DFT results

| Crystal | Symmetry | Method | Remark | ΔHf [eV/atom] | lab value |
|---|---|---|---|---|---|
| CSi₄ | I4₁/amd, #141 | DFT-PBEsol | - | 0.24 | - |
| SrCa₂Al₄O₉ | R32, #155 | DFT-HSE06 | doubtful: it includes the strain energy of another functional's geometry | -3.03 | - |
| Hf₂Fe₂Ir₂TlGa | P4̄m2, #115 | DFT-PBEsol | - | -0.37 | - |
| HfTi₂N | Cmc2₁, #36 | DFT-PBEsol | - | -1.04 | - |
| AgPdSn | F4̄3m, #216 | RPA@r²SCAN | - | -0.19 | - |
| TiRu | Imma, #74 | PET-OMat-S (machine-learned potential) | - | -0.53 | TiRu (Pm-3m): formation enthalpy = -154 kJ/mol (by calorimetry) |
| Mn₂CoSi | F4̄3m, #216 | DFT (LDA) | - | -0.36 | - |
| TiNbCo₅Al | Pmm2, #25 | DFT (LDA) | - | -0.40 | - |
| Nb₂FeIr₃ | Cmmm, #65 | r²SCAN+rVV10 | doubtful: it includes the strain energy of another functional's geometry | -0.48 | - |
| SnGe3 | P-4m2 | DFT-PBEsol | - | 0.04 | - |
| spinel MgCo₂O₄ | - | DFT-HSE06 | doubtful: it includes the strain energy of another functional's geometry | -1.88 | - |
| IrCu₅Al | R3m, #160 | DFT-HSE06 | - | 0.00 | - |
| Mn₂CoGe | P4/mmm, #123 | optPBE-vdW | - | -0.08 | - |
| HfZr₂Pt₂NiAl₃ | Imm2, #44 | DFT-HSE06 | doubtful: it includes the strain energy of another functional's geometry | -1.05 | - |
| AcAuTeO₆ | P312, #149 | DFT-PBEsol | doubtful: the cells may be in different spin or electronic states, so their differences needn't come from the stated change | -1.46 | - |
| Cu₃LaAs₂ | P3̄m1, #164 | DFT-r2SCAN | - | -0.62 | - |